DFT results

Within LDA, Ge11AsSi4 (P3m1) (far pair) (remark: doubtful: it includes the strain energy of another functional's geometry) is found to have an interaction energy of the pair (negative for attraction) of 0.035 eV.
The (100) surface plane of orthorhombic copper diselenide (thickness t = 12.7 Å) was studied in PBE, where its surface energy equals 0.36 J/m2.
Si3GeSn2 (Imm2) was studied in MACE-MPA-0 (machine-learned potential), where its elastic Debye temperature equals 282.8 K.
Within PBEsol, the (11-20) surface plane of In<sub>5</sub>P<sub>2</sub>As<sub>3</sub> (R3m) (thickness t = 6.4 Å) is found to have a computed band gap of 0.43 eV. Experiment gives In5P2As3 (alloy, F-43m) a band gap of 0.79 eV (film, 77 K, photoluminescence).
A thin film exposing the (110) face of YScN<sub>2</sub> (t<sub>film</sub> ≈ 10 Å, surface ∥ parent {100}_cubic) was studied in revTPSS, where its ionization potential equals 3.10 eV.
An atomically thin sheet of ZrSeTe (P3m1) (layer count 2) was studied in PBE+D3(BJ) (remark: doubtful), where its work function equals 4.87 eV.
Within EAM (force field), the (110) surface plane of Ti<sub>2</sub>CuAl (Pmmm) (thickness t = 4.7 Å) is found to have a surface energy of 1.23 J/m2.
Within PBEsol, the (100) surface plane of IrSbTe (Pca2<sub>1</sub>) (thickness t = 6.4 Å) is found to have an electron affinity of 4.45 eV.
The (001) surface plane of orthorhombic nickel monosilicide (Pnma) (thickness t = 8.4 Å) was studied in LDA, where its density of states within about 0.2 eV of the Fermi level equals 0.480 states/eV per atom.
A sheet of BiInSb2Te6 (Cm) (2 layers) was studied in PBE+D3(BJ) (remark: doubtful), where its ionization potential equals 4.74 eV.
The (010) surface of In3PAsSb (Imm2) (4.4 Å film) was studied in PBE, where its ionization potential equals 4.78 eV.
A neutral vacant Al site in InAlP<sub>2</sub> (P3m1) (simulation box of 36 atoms) was studied in PBE, where its computed widest gap near the Fermi level equals 1.470 eV and its computed gap between filled and empty levels equals 0.000 eV. Measurements on In0.5Al0.5P (zincblende random alloy, F-43m) find a smallest direct gap of 2.6 eV (film, low-temperature optical absorption).